Computed values

Within optB88-vdW, tetragonal intermetallic Ti2WAl(110) [P4/mmm] (9.1 Å thick layer) is found to have a work function of 4.8 eV. Within DFT-r2SCAN, cubic intermetallic ScFeIrRh(110) [F-43m] (8.7 Å thick layer) is found to have a work function of 4.3 eV. Within HSEsol, the (100) surface of LaTaGe [P4/nmm] (8.1 Å film) is found to have a work function of 3.3 eV. A sheet of monoclinic iron tantalum sulfide (FeTa2S6) [C2/m] (1L) was studied in DFT-r2SCAN (remark: doubtful), where its work function equals 5.5 eV. Within r2SCAN-L, a sheet of ZrTiSe2Te2 is found to have a work function of 5.1 eV. tetragonal intermetallic Mg6RhAg(100) [I4/mmm] (6.8 Å thick layer) was studied in DFT-HSE06, where its work function equals 3.8 eV. tetragonal intermetallic CaAg3In(100) [I4mm] (4.1 Å thick layer) was studied in DFT-r2SCAN, where its work function equals 3.5 eV. tetragonal intermetallic Ir2CoPt(110) [P4mm] (7.6 Å thick layer) was studied in DFT (LDA), where its work function equals 5.7 eV. The (100) face of orthorhombic calcium copper gallium germanide (CaCu2GaGe) [Imm2] (12.0 Å thick layer) was studied in TM, where its work function equals 3.5 eV. Within DFT-HSE06, the (010) face of orthorhombic lanthanum aluminum silicide (La2AlSi) [Amm2] (11.2 Å thick layer) is found to have a work function of 3.1 eV. A sheet of orthorhombic TaSe2 (tantalum diselenide) [Cmce] (3-layer) was studied in r2SCAN+D3(BJ), where its work function equals 5.6 eV. As measured, TaSe2 (P63/mmc) has a work function of 5.5 eV (film, 4 layers, in-situ ultraviolet photoemission). Within DFT (LDA), tetragonal intermetallic CaMgYZn(110) [P4mm] (10.1 Å thick layer) is found to have a work function of 3.3 eV. tetragonal intermetallic HfTa2Mn3(110) [P4/mmm] (4.3 Å thick layer) was studied in r2SCAN+rVV10, where its work function equals 4.5 eV. Within DFT (LDA), orthorhombic intermetallic YNi2Zn(001) [Pmma] (13.0 Å thick layer) is found to have a work function of 3.7 eV. tetragonal intermetallic Ti2Co2Cu(100) [P4/mbm] (10.0 Å thick layer) was studied in r2SCAN+rVV10, where its work function equals 4.0 eV. tetragonal intermetallic V5Cr4Ni(110) [P4/mmm] (8.2 Å thick layer) was studied in BLYP, where its work function equals 4.0 eV. Within DFT (LDA), the (110) surface of NiAuSn3 [P21/c] (9.2 Å film) is found to have a work function of 4.2 eV. Within DFT-r2SCAN, hexagonal intermetallic BaAg2Al(10-10) [P6_3/mmc] (4.0 Å thick layer) is found to have a work function of 3.4 eV. Within DFT-HSE06, rhombohedral intermetallic Mn3Ga4(10-11) [R-3m] (7.1 Å thick layer) is found to have a work function of 4.0 eV. tetragonal LaPdGe2Si(100) [I4mm] (11.1 Å thick layer) was studied in DFT-PBEsol, where its work function equals 4.0 eV. monoclinic K2NbCl2Br4(001) [C2/m] (5.9 Å thick layer) was studied in TM, where its work function equals 4.2 eV. Within optB88-vdW, the (101) surface of ZrTi4 [I4/m] (10.5 Å film) is found to have a work function of 3.1 eV. Within DFT-PBEsol, trigonal intermetallic Nb4W3Mo2(10-10) [P-3m1] (3.9 Å thick layer) is found to have a work function of 4.2 eV. orthorhombic intermetallic WIr2Al8(001) [Immm] (11.0 Å thick layer) was studied in r2SCAN+SOC, where its work function equals 4.8 eV. Within DFT-r2SCAN, tetragonal ordered Sr3In0.5Al0.5(100) [I4/mmm] (14.3 Å thick layer) is found to have a work function of 2.7 eV. orthorhombic intermetallic Ni2AuZn(100) [Pmmn] (8.5 Å thick layer) was studied in DFT-PBEsol (remark: doubtful: the cells may differ in a second way, such as a distortion that only some of them made, so their differences needn't come from the stated change), where its work function equals 5.1 eV. Within DFT-r2SCAN, a (001) film of titanium niobium germanide (Ti2NbGe6) (~14 Å thick ({0001} of the parent hexagonal lattice)) is found to have a work function of 4.1 eV. A (11-20) film of strontium platinum arsenide (SrPtAs) (approximately 11 Å thick, indexed in the unit cell of the ordered structure) was studied in DFT-HSE06, where its work function equals 3.9 eV. The (101) surface of Nb4NiAs [P4/mcc] (7.8 Å film) was studied in DFT-r2SCAN, where its work function equals 4.1 eV. The (10-10) face of rhombohedral gold cobalt sulfide (AuCoS2) [R-3m] (5.7 Å thick layer) was studied in TASK, where its work function equals 5.1 eV. orthorhombic intermetallic LaPtAl(001) [Pnma] (7.8 Å thick layer) was studied in DFT-r2SCAN, where its work function equals 2.7 eV. The (100) face of orthorhombic yttrium germanide (Y2Ge5) [Pmmn] (7.8 Å thick layer) was studied in DFT-PBEsol, where its work function equals 3.6 eV.